DFT results

compound  space group  system  method  remark  result  experiment
Na₂CO₃ (sodium carbonate)  #12  +2.4% biaxial strain in the (100) plane  PBE  -  a-axis lattice constant 8.828 Å; cell length b 5.468 Å; lattice parameter c 6.291 Å; mass per unit volume 2.372 g/cm3; nearest-neighbor distance averaged over all atoms 1.692 Å; shortest Na–neighbor distance in the first coordination shell 2.351 Å  Na2CO3 (C2/m): a = 8.905, b = 5.237, c = 6.045 Å (on the paper's own axes); unstrained Na2CO3 (C2/m): density = 2.5 g/cm³ (powder, 298 K, approximate value)
AlBP₂  #187  -  PBE+D3  -  E_form 0.39 eV atom⁻¹  -
CdPtH6  R-3  at 1.5 GPa  LDA  -  effective mass of electrons 0.37 m₀  -
MgZn₄O₅  #8  +2% biaxial strain in the (100) plane, other dimensions held  PBE  -  nearest-neighbor distance averaged over all atoms 2.021 Å; shortest O–neighbor distance in the first coordination shell 2.008 Å; maximum first-shell O–neighbour separation r_max 2.038 Å  -
TaNbCo₆  #123  +1.6% uniaxial strain along [001]  PBE  -  volume per atom 12.0 Å³/atom  -
alpha-MgCl2  R-3m  +2% biaxial strain in the (0001) plane  PBE+D3(BJ)  -  total (electronic + ionic) dielectric constant 5.7  -
PtCo₂Ni  #156  -1.6% uniaxial strain along [1-100]  PBE  -  magnetization M 1.10 Bohr magnetons per atom  -
In2BN3  Cmc21  -  PBE  -  mass per unit volume 6.690 g/cm3; nearest-neighbor distance averaged over all atoms 1.793 Å; a-axis lattice constant 9.826 Å; cell length b 5.643 Å; lattice parameter c 5.058 Å; mean bond length between the B site and its 4 nearest neighbours 1.624 Å  -
TmNi₁₀Ge₂  #129  -  PBE  -  volume per atom 12.3 Å³/atom  -
RhCo3  Pm-3m  -  MACE-MPA-0 (machine-learned potential)  -  longitudinal acoustic velocity (polycrystalline average) 5.870 km s⁻¹; polycrystalline shear wave velocity 3.305 km s⁻¹; Debye characteristic temperature from elastic data 478.4 K  -
PbTaO₃  #221  -  SCAN  -  lowest optical phonon frequency at Γ (imaginary shown as negative) 53.42 cm-1  -
CoPtNi  I4mm  -  PET-OMat-S (machine-learned potential)  -  lowest optical phonon frequency at Γ (imaginary shown as negative) 130.6 cm-1  -
CsMn₂P₂  #139  -  PBE  -  a-axis lattice constant 3.815 Å; lattice parameter c 14.78 Å; mass per unit volume 4.707 g/cm3; nearest-neighbor distance averaged over all atoms 2.549 Å  a = 4.095, c = 14.204 Å (298 K, X-ray powder diffraction)
rocksalt silver chloride  #225  -1.5% uniaxial strain along [001]  r2SCAN  -  total (electronic + ionic) dielectric constant 11.0  unstrained AgCl (Fm-3m): static permittivity = 12.3 (at 2 MHz)
ZnSn3O4  P4mm  -  r²SCAN+rVV10  doubtful  effective mass of electrons 0.54 m₀  -
Ti₂V₂Si₃Pd  #6  -  PET-OMat-S (machine-learned potential)  without LO-TO splitting  highest Γ-point phonon frequency 418 cm-1  -